Computed values

Cs4Au6S5 in P31m, -1.5% uniaxial strain along [11-20] | PBEsol | volume: 32 Å³ per atom [experiment: unstrained Cs4Au6S5 (P31m): volume 32.04 Å³/atom (diffraction)]
AlN in Fm-3m, no. 225, ε_biax = -1% in the (001) plane | PBE | volume: 8 Å³ per atom [experiment: unstrained AlN (P63mc): volume 10.43 Å³/atom (diffraction)]